Crystal	Space group	experimental value	Theory	Calculated band gap [eV]
hafnium germanide (HfGe)	F4̄3m, cubic	HfGe (Pnma): band gap = 0 eV (metallic, no gap)	HSE06@PBE	0.62
WSn2ReS8	P3m1	-	revTPSS	0.00